First-principles data

Q: What does SevenNet-l3i5 (machine-learned potential) give for CuCdInS3 [Cm]?
A: The bulk modulus is 58 GPa.

Q: What does GGA-PBEsol give for MoNbCu3Al3 [P4mm]?
A: The bulk modulus is 152 GPa.

Task: estimate the PET-OMat-S (machine-learned potential) result for SrS3 [P-421m].
Answer: bulk modulus 39 GPa

Q: What does SevenNet-l3i5 (machine-learned potential) give for Mg3HgSe4 [Cmmm]?
A: The bulk modulus is 62 GPa.

Task: estimate the PET-MAD-S 1.6 (machine-learned potential) result for CuAgCdSnS4 [I-4].
Answer: bulk modulus 61 GPa

Task: estimate the GGA-PBEsol result for MgHg3O4 [I4/mmm].
Answer: bulk modulus 124 GPa

Q: What does MEAM (force field) give for CoPd5 [P-62m]?
A: The bulk modulus is 234 GPa.

Q: What does GGA-PBEsol give for K5ClI4 [Immm]?
A: The bulk modulus is 13 GPa.

Q: What does PET-OMAD-S (machine-learned potential) give for MgTl2Se4 [P-42m]?
A: The bulk modulus is 27 GPa.

Task: estimate the PET-OMat-S (machine-learned potential) result for HfNbFe [Imma].
Answer: bulk modulus 171 GPa

Task: estimate the PET-MAD-S 1.6 (machine-learned potential) result for CaMgGa3 [I-4m2].
Answer: bulk modulus 52 GPa

Q: What does PET-OMAD-S (machine-learned potential) give for rhombohedral BaTiO3 [R3m]?
A: The bulk modulus is 114 GPa.
In experiments on it, the bulk modulus is 124 GPa (rhombohedral perovskite, 175 K, high-pressure neutron powder diffraction).

Task: estimate the HSE result for CuRh3Al4 [Pmmm].
Answer: bulk modulus 188 GPa

Q: What does PET-OMat-S (machine-learned potential) give for CoPt3 [I4/mmm]?
A: The bulk modulus is 213 GPa.

Q: What does GGA-PBEsol give for HfTiNi6 [Cmmm]?
A: The bulk modulus is 204 GPa.

Task: estimate the GGA-PBEsol result for Cs3KH4 [Pm-3m].
Answer: bulk modulus 11 GPa